## TaNbTe8 (P422)
PBEsol results
elastic constant C44: 13.95 GPa

## Cd6S4SeTe (P3m1)
Stillinger-Weber (force field) results
elastic constant C44: 31.72 GPa
Poisson's ratio (Hill average): 0.251
longitudinal speed of sound in a polycrystal: 4.414 km/s
transverse speed of sound in a polycrystal: 2.546 km/s
elastic Debye temperature: 281.8 K

## SiSn (P3m1)
PBEsol results
elastic constant C44: 28.88 GPa
Poisson's ratio (Hill average): 0.255
Vickers hardness (empirical estimate): 5.427 GPa
longitudinal speed of sound in a polycrystal: 4.911 km/s
transverse speed of sound in a polycrystal: 2.816 km/s
elastic Debye temperature: 310.9 K

## Pd3Hg (Pm-3m)
revPBE results
elastic constant C44: 59.89 GPa
Poisson's ratio (Hill average): 0.380
longitudinal speed of sound in a polycrystal: 3.751 km/s
transverse speed of sound in a polycrystal: 1.651 km/s
elastic Debye temperature: 215.7 K

## CoNi2Al (R3m)
EAM (force field) results
remark: doubtful: it relaxed to a cell whose proportions differ from the given one's by over 8%
elastic constant C44: 35.87 GPa
Poisson's ratio (Hill average): 0.328
longitudinal speed of sound in a polycrystal: 5.045 km/s
transverse speed of sound in a polycrystal: 2.550 km/s
elastic Debye temperature: 370.9 K

## Mg3Sc (Pm-3m)
PBEsol results
elastic constant C44: 45.30 GPa
Poisson's ratio (Hill average): 0.330

## Fe (Fm-3m)
r2SCAN results
remark: doubtful
elastic constant C44: 269.6 GPa
Poisson's ratio (Hill average): 0.255
longitudinal speed of sound in a polycrystal: 7.750 km/s
transverse speed of sound in a polycrystal: 4.442 km/s
elastic Debye temperature: 683.5 K
measured: Fe (Im-3m): longitudinal speed of sound = 5957 m/s, or 5.957 km/s (293 K, soft iron), transverse speed of sound = 3230 m/s, or 3.23 km/s (from measured elastic properties); Fe (phase not stated): Debye temperature = 453 K (calorimetric, average over temperature range); Fe (α, Im-3m): Poisson's ratio = 0.29 (298 K)

## TiTaCo6 (P4/mmm)
EAM (force field) results
elastic constant C44: 99.20 GPa

## SnSi4C5 (P3m1)
MACE-MPA-0+D3(BJ) (machine-learned potential) results
elastic constant C44: 99.78 GPa

## half-Heusler TaFeSb
LDA results
elastic constant C44: 82.29 GPa
Poisson's ratio (Hill average): 0.291
longitudinal speed of sound in a polycrystal: 5.308 km/s
transverse speed of sound in a polycrystal: 2.883 km/s
elastic Debye temperature: 374.6 K

## LiCuBi2S6 (R3)
MACE-MPA-0 (machine-learned potential) results
elastic constant C44: 12.42 GPa

## Sn3SSeTe (P3m1)
PBEsol results
remark: doubtful
elastic constant C44: 50.81 GPa
Poisson's ratio (Hill average): 0.256
longitudinal speed of sound in a polycrystal: 3.955 km/s
transverse speed of sound in a polycrystal: 2.265 km/s
elastic Debye temperature: 250.3 K

## Y2Sc2GaN5 (I4/mmm)
PET-OMAD-S (machine-learned potential) results
elastic constant C44: 114.0 GPa
Poisson's ratio (Hill average): 0.216
longitudinal speed of sound in a polycrystal: 7.835 km/s
transverse speed of sound in a polycrystal: 4.716 km/s
elastic Debye temperature: 672.9 K

## MgIn3 (Pm-3m)
PBEsol results
elastic constant C44: 11.47 GPa
Poisson's ratio (Hill average): 0.404
longitudinal speed of sound in a polycrystal: 3.008 km/s
transverse speed of sound in a polycrystal: 1.208 km/s
elastic Debye temperature: 141.6 K

## TiCrCSi (R3m)
PET-OMat-S (machine-learned potential) results
elastic constant C44: 13.75 GPa
Poisson's ratio (Hill average): 0.409
longitudinal speed of sound in a polycrystal: 6.448 km/s
transverse speed of sound in a polycrystal: 2.533 km/s
elastic Debye temperature: 374.0 K

## RbYF4 (R-3m)
PET-MAD-S 1.6+D3(BJ) (machine-learned potential) results
elastic constant C44: 28.82 GPa
Poisson's ratio (Hill average): 0.293
longitudinal speed of sound in a polycrystal: 4.808 km/s
transverse speed of sound in a polycrystal: 2.600 km/s
elastic Debye temperature: 337.8 K

## Ti2TaMoRu4 (P4/mmm)
PET-OMat-S (machine-learned potential) results
elastic constant C44: 78.95 GPa
Poisson's ratio (Hill average): 0.388
longitudinal speed of sound in a polycrystal: 5.227 km/s
transverse speed of sound in a polycrystal: 2.236 km/s
elastic Debye temperature: 304.5 K

## Cr3Fe3Ge2 (P-6m2)
MACE-MPA-0 (machine-learned potential) results
elastic constant C44: 43.84 GPa

## InAl2P3 (I-4m2), fixed InAl2As3 cell
PET-OMAD-S (machine-learned potential) results
elastic constant C44: 43.11 GPa
Poisson's ratio (Hill average): 0.198
longitudinal speed of sound in a polycrystal: 5.641 km/s
transverse speed of sound in a polycrystal: 3.464 km/s
elastic Debye temperature: 391.6 K

## TiWCo6 (P4/mmm)
EAM (force field) results
elastic constant C44: 104.0 GPa

## CaSnMoO6 (P312)
SevenNet-0 (machine-learned potential) results
elastic constant C44: 32.18 GPa
Poisson's ratio (Hill average): 0.329
longitudinal speed of sound in a polycrystal: 5.364 km/s
transverse speed of sound in a polycrystal: 2.706 km/s
elastic Debye temperature: 376.7 K

## NbVN2 (P-6)
PET-OMat-S (machine-learned potential) results
elastic constant C44: 197.4 GPa

## L12 YAl3 (Pm-3m)
optB88-vdW results
elastic constant C44: 54.85 GPa
Poisson's ratio (Hill average): 0.193
longitudinal speed of sound in a polycrystal: 6.327 km/s
transverse speed of sound in a polycrystal: 3.904 km/s
elastic Debye temperature: 477.0 K

## CdGa2S4 (Fd-3m)
optB88-vdW results
elastic constant C44: 45.63 GPa
Poisson's ratio (Hill average): 0.357
longitudinal speed of sound in a polycrystal: 4.900 km/s
transverse speed of sound in a polycrystal: 2.310 km/s
elastic Debye temperature: 280.7 K
measured: CdGa2S4 (phase not stated): Debye temperature = 373 K (80 K, calorimetric, effective value from heat capacity at the stated temperature)

## W4Nb (R-3m)
PET-OMAD-S (machine-learned potential) results
elastic constant C44: 103.8 GPa
Poisson's ratio (Hill average): 0.328
longitudinal speed of sound in a polycrystal: 4.844 km/s
transverse speed of sound in a polycrystal: 2.453 km/s
elastic Debye temperature: 324.7 K

## AuFeTe2 (P-3m1)
PET-OMat-S (machine-learned potential) results
elastic constant C44: 5.83 GPa
highest zone-centre vibration of the computed cell: 177.0 cm⁻¹
Poisson's ratio (Hill average): 0.388

## fcc Ir
PBEsol results
elastic constant C44: 284.5 GPa
Poisson's ratio (Hill average): 0.240
longitudinal speed of sound in a polycrystal: 5.604 km/s
transverse speed of sound in a polycrystal: 3.276 km/s
elastic Debye temperature: 448.5 K
measured: C44 = 256 GPa (fcc, 298 K), Poisson's ratio = 0.26, longitudinal speed of sound = 5285 m/s (polycrystal, 293 K), transverse speed of sound = 3050 m/s (fcc), Debye temperature = 420 K (low-temperature value)

## MnAlSn (P4/nmm)
SevenNet-l3i5 (machine-learned potential) results
elastic constant C44: 27.14 GPa
Poisson's ratio (Hill average): 0.240
longitudinal speed of sound in a polycrystal: 4.301 km/s
transverse speed of sound in a polycrystal: 2.514 km/s
elastic Debye temperature: 322.2 K

## Hf3AlC2 (P63/mmc), on the lattice of Ti3AlC2
MACE-MPA-0 (machine-learned potential) results
elastic constant C44: 187.3 GPa
Poisson's ratio (Hill average): 0.294
longitudinal speed of sound in a polycrystal: 6.528 km/s
transverse speed of sound in a polycrystal: 3.525 km/s
elastic Debye temperature: 502.1 K

## Al3P2As (P3m1)
PET-OMAD-S (machine-learned potential) results
elastic constant C44: 35.41 GPa

## TiNi2Sb (P63/mmc)
SevenNet-0 (machine-learned potential) results
elastic constant C44: 18.07 GPa
Poisson's ratio (Hill average): 0.444
longitudinal speed of sound in a polycrystal: 4.573 km/s
transverse speed of sound in a polycrystal: 1.451 km/s
elastic Debye temperature: 199.7 K

## alpha-Ti (P63/mmc)
PET-OMat-S (machine-learned potential) results
elastic constant C44: 46.54 GPa
measured: C44 = 46.5 GPa (single crystal)